Computed values

In the lab, CaMn2P2 (P-3m1) shows an ordered moment of 4.2 μB (for Mn, give or take 0.5, at a low temperature, by neutron diffraction, on a single crystal). Within TPSS, CaMn2P2 (space group P-3m1) (uniaxial ε_[0001] = +1.5%, ε_⊥ = 0) is found to have a density of electronic states g(E) within roughly 0.2 eV on either side of the Fermi level of 0.616 states/eV per atom, a spin polarization around the Fermi energy of 17.55 % and a maximum spin magnetic moment on a single atom of 2.161 μ_B.

VNiGa (space group I4mm) was studied in r²SCAN, where its density of electronic states g(E) within roughly 0.2 eV on either side of the Fermi level equals 0.659 states/eV per atom, its mean Fermi speed equals 2.883 10⁵ m/s, its intraband plasma frequency ω_p (isotropic average) equals 3.953 eV, its basal-plane Drude plasma energy ħω_p equals 3.848 eV, its c-axis Drude plasma frequency equals 4.155 eV and its directionally averaged resistivity–mean free path product equals 11.96 10⁻¹⁶ Ω m².

Within HSE, WNi2Au (space group P4/mmm) (with the lattice vectors of WNi2Cu) is found to have a density of electronic states g(E) within roughly 0.2 eV on either side of the Fermi level of 0.360 states/eV per atom and a mean Fermi speed of 6.661 10⁵ m/s.

Within GGA-PBEsol, MgNb2Ni3 (space group P4/mmm) (+1.6% (001) biaxial strain, out-of-plane dimension fixed) is found to have a density of electronic states g(E) within roughly 0.2 eV on either side of the Fermi level of 0.761 states/eV per atom, a ΔE vs. the undeformed cell of 7.605 meV atom⁻¹ and an average in-plane normal stress (+ tensile, − compressive) of 5.146 GPa.

Within MS-PBEl, VRh2Ga (space group Fm-3m) is found to have a density of electronic states g(E) within roughly 0.2 eV on either side of the Fermi level of 1.166 states/eV per atom, a mean Fermi speed of 1.687 10⁵ m/s, a spin polarization around the Fermi energy of 83.29 % and a maximum spin magnetic moment on a single atom of 1.346 μ_B.

TaIrNiZn (space group I-4m2) was studied in LAK, where its density of electronic states g(E) within roughly 0.2 eV on either side of the Fermi level equals 0.209 states/eV per atom and its mean Fermi speed equals 2.756 10⁵ m/s.

Within optB88-vdW, BaAgGa3 (space group I4mm) is found to have a density of electronic states g(E) within roughly 0.2 eV on either side of the Fermi level of 0.433 states/eV per atom.

Within DFT-LDA, TiPdIn (space group Cmcm) is found to have a density of electronic states g(E) within roughly 0.2 eV on either side of the Fermi level of 1.034 states/eV per atom, a spin polarization around the Fermi energy of -3.68 % and a maximum spin magnetic moment on a single atom of 0.166 μ_B.

Within DFT-LDA, Si3Al5 (space group Cmmm) (with the lattice vectors of Ga3Al5) is found to have a density of electronic states g(E) within roughly 0.2 eV on either side of the Fermi level of 0.433 states/eV per atom.

CuAg (space group P-6m2) was studied in HSE, where its density of electronic states g(E) within roughly 0.2 eV on either side of the Fermi level equals 0.235 states/eV per atom and its mean Fermi speed equals 14.56 10⁵ m/s.

Within PBEsol+SOC, SrMgAl2Ge2 (space group P-3m1) is found to have a density of electronic states g(E) within roughly 0.2 eV on either side of the Fermi level of 0.296 states/eV per atom.

Within r²SCAN, Mg3PtCu2 (space group P4/mmm) is found to have a density of electronic states g(E) within roughly 0.2 eV on either side of the Fermi level of 0.306 states/eV per atom, an intraband plasma frequency ω_p (isotropic average) of 7.575 eV, a basal-plane Drude plasma energy ħω_p of 7.836 eV, a c-axis Drude plasma frequency of 7.025 eV, a directionally averaged resistivity–mean free path product of 8.981 10⁻¹⁶ Ω m² and a product of resistivity and electron mean free path in the ab plane of 8.162 10⁻¹⁶ Ω m².